HSE06 hybrid DFT run on Cd7S6Se (space group P1) finished: calculated largest energy gap near the Fermi level = 1.951 eV, calculated energy gap between occupied and unoccupied states = 1.951 eV
MACE-MPA-0 (machine-learned potential) run on monoclinic Co2 Sc3 Si4 (space group #12) finished: cell volume per atom = 15.3 Å³/atom
DFT-LDA run on tetragonal Bi1 Ga2 Sr5 (space group #140), substitutional tin on the gallium site (SnGa) (site 2 of 2), 12.5% Sn finished: DOS within ~0.4 eV of EF = 0.782 states/eV per atom
r2SCAN meta-GGA run on orthorhombic Ta₂O₅ (tantala) (space group #65), neutral potassium interstitial (Kᵢ), 28-atom cell finished: maximum host-atom displacement Δr_max = 0.057 Å
r2SCAN meta-GGA run on hexagonal La1 Nb1 Si3 (space group #194) finished: cell length a = 6.219 Å, unit cell dimension c = 5.838 Å, density = 5.367 g/cm³, mean nearest-neighbour distance = 2.601 Å, shortest interatomic distance = 2.409 Å
r2SCAN meta-GGA run on cubic Re7 Si6 U4 (space group #229) finished: cell length a = 8.215 Å; vs experiment: a = 8.224 Å (diffraction)
BEEF-vdW run on trigonal Ge1 Si4 Sn1 (space group #156), neutral germanium-site vacancy (VGe) (next to 1 Ge and 3 Si), 36-atom cell, from the pure elements (remark: doubtful: it includes the strain energy of another functional's geometry) finished: formation enthalpy = 0.01 eV
r2SCAN meta-GGA run on trigonal Ag2 Ga1 Mg6 (space group #164) finished: cell length a = 4.781 Å, unit cell dimension c = 8.837 Å
DFT (PBEsol) run on Pb3Sn2S4Se (space group I4mm), (100) surface, 6.2 Å film (remark: doubtful: the cells may differ in a second way, such as a distortion that only some of them made, so their differences needn't come from the stated change) finished: electron affinity (EA) = 3.99 eV
HISS run on tetragonal Ir2 La2 P3 Pt2 (space group #119), (100) surface plane, 6.1 Å film finished: DOS within ~0.2 eV of EF = 0.469 states/eV per atom
r2SCAN+SOC run on trigonal Pd₂Si (palladium silicide) (space group #157), substitutional germanium on the palladium site (GePd) (4-fold site), 1 in 18 finished: ΔE_sub = 3.15 eV
r2SCAN meta-GGA run on orthorhombic Ca1 Cu1 Mg3 Se5 (space group #44) finished: cell volume per atom = 20.9 Å³/atom
DFT (PBEsol) run on Ni4 Pd1, thin film exposing the (100) face, about 7 Å thick ({211} on the underlying cubic axes), with Pt for the outermost Ni finished: DOS within ~0.2 eV of EF = 1.739 states/eV per atom, spin polarisation in the vicinity of the Fermi level = -60.61 %, largest local spin magnetic moment μ_spin = 0.758 μB
HSE06 hybrid DFT run on Al1 Ir2 W1, thin film exposing the (110) face, about 10 Å thick finished: DOS within ~0.2 eV of EF = 0.476 states/eV per atom
DFT (PBEsol) run on orthorhombic Al1 Mn5 (space group #65), (100) surface plane, 7.8 Å film (remark: doubtful) finished: calculated energy gap = 0.00 eV
EAM (force field) run on tetragonal ordered W₀.₁Mo₀.₉ (space group #123), (101) surface plane, 9.2 Å film finished: surface formation energy = 2.57 J/m²
r2SCAN+D3(BJ) run on orthorhombic Al6 Cd1 In5 N12 (space group #38), close pair finished: defect pairing energy (negative when pairing is favourable) = -0.009 eV
HSE06 hybrid DFT run on orthorhombic LaVO₃ (lanthanum vanadite) (space group #62), (100) surface plane, 8.2 Å film (remark: not the ground state; doubtful: it includes the strain energy of another functional's geometry) finished: surface formation energy = 1.25 J/m²
DFT (PBEsol) run on ScGa3Al3N7 (space group Cm), Ge substituting for Al (site 2 of 3), 1 in 9 finished: ΔE_sub = 3.66 eV
r2SCAN+SOC run on hexagonal C2 P1 Si1 Zr4 (space group #187), (11-20) surface plane, 8.4 Å film (remark: doubtful: it includes the strain energy of another functional's geometry) finished: surface formation energy = 1.99 J/m²
GAM run on orthorhombic Ga1 O1 Sc3 (space group #63) finished: DOS within ~0.2 eV of EF = 0.711 states/eV per atom
HSE06+D3(BJ) run on orthorhombic Bi1 F1 S1 (space group #62) finished: calculated smallest direct gap = 2.764 eV
r2SCAN meta-GGA run on tetragonal Ge1 Pd1 Pt1 (space group #129) finished: DOS within ~0.4 eV of EF = 0.182 states/eV per atom
r2SCAN+SOC run on tetragonal Nb4 Ru1 V1 (space group #123), (110) surface plane, 11.2 Å film finished: WF = 4.36 eV
r2SCAN meta-GGA run on orthorhombic Cu21 Ge1 Si2 (space group #71) finished: DOS within ~0.4 eV of EF = 0.268 states/eV per atom, mixing energy relative to Cu₇Si and Cu₇Ge in the Fm-3m structure = -0.721 meV/atom
revTPSS run on ScInAl2N4 (space group P3m1), (11-20) surface, 8.3 Å film finished: calculated energy gap = 1.54 eV
HSE12s run on TaMo (space group P4/nmm), (100) surface, 9.6 Å film (remark: doubtful: it includes the strain energy of another functional's geometry) finished: surface formation energy = 3.62 J/m²
r2SCAN meta-GGA run on kesterite Cu₂ZnGeTe₄, substitutional calcium on the zinc site (CaZn), 1 in 4 finished: ΔE_sub = -1.28 eV
r2SCAN meta-GGA run on tetragonal Hf3 Si2 (space group #127), substitutional cadmium on the hafnium site (CdHf) (6-fold site), 1 in 18 finished: DOS within ~0.4 eV of EF = 0.535 states/eV per atom
r2SCAN meta-GGA run on YFe2BSi (space group I4mm) finished: magnetic moment = 0.80 μB/atom
vdW-DF-cx run on orthorhombic Ba2 Pb1 (space group #62) finished: calculated energy gap = 0.00 eV
revPBE0 run on Ba2LaNbO6 (space group C2/m) finished: calculated largest energy gap near the Fermi level = 5.370 eV, calculated energy gap between occupied and unoccupied states = 5.370 eV